Simulation summary

crystal & symmetry & case & functional & mean atomic volume [Å3/atom] & experiment \\
\hline
trigonal Mg$_{3}$P$_{2}$ (trimagnesium diphosphide) & No. 164 & -1% (0001) biaxial strain & PET-OMat-S (machine-learned potential) & 19.4 & unstrained Mg3P2 (Pn-3m): volume 20.75 Å³/atom (diffraction) \\
MgIn3 & I4/mmm & - & PBE+D3(BJ) & 24.0 & - \\
trigonal C1 N1 Zr2 & No. 164 & - & DFT (PBEsol) & 12.3 & - \\
BiNb2SbS4 & P-3m1 & -1% biaxial strain in the (0001) plane & DFT (PBE) & 21.3 & - \\
hexagonal SiC (carborundum) & No. 187 & - & DFT (PBEsol) & 8.9 & SiC (R3m): volume 10.35 Å³/atom (diffraction) \\
hexagonal lanthanum(III) oxide & No. 164 & - & DFT (PBE) & 16.6 & La2O3 (Ia-3): volume 18.62 Å³/atom (diffraction) \\
trigonal Al1 Ga2 In3 N6 & No. 156 & - & GFN1-xTB (tight binding) & 15.0 & - \\
tetragonal ordered Na$_{0.5}$Li$_{0.5}$FeP & No. 99 & - & DFT (PBEsol) & 14.7 & - \\
monoclinic K1 Na1 O3 Ti1 & No. 15 & -1.5% uniaxial strain parallel to [010] & PET-OMAD-S (machine-learned potential) & 14.1 & - \\
orthorhombic C3 Nb1 Si1 V3 & No. 71 & - & r2SCAN meta-GGA & 11.0 & - \\
monoclinic Mn5 Ni2 O12 V1 & No. 12 & - & PBE+U & 10.3 & - \\
hexagonal Na2 O4 Sn1 Sr1 & No. 187 & +0.8% uniaxial strain parallel to [0001] & DFT (PBE) & 16.6 & - \\